Compound & Symmetry & Functional & Energy of formation [eV/atom] & measured \\
\hline
MnO$_{2}$ & P2/m & PBE & -1.63 & MnO2 (pyrolusite, P42/mnm): formation enthalpy = -520.9 kJ/mol (298 K) \\
La7Pt3 & P63mc & r²SCAN & -0.84 & - \\
HoMoBS & P63mc & PBE & -0.66 & - \\
O3-FeLiO$_{2}$ & - & HSE06 & -1.90 & FeLiO2 (alloy, Fm-3m): formation enthalpy = -750.7 kJ/mol (solution calorimetry) \\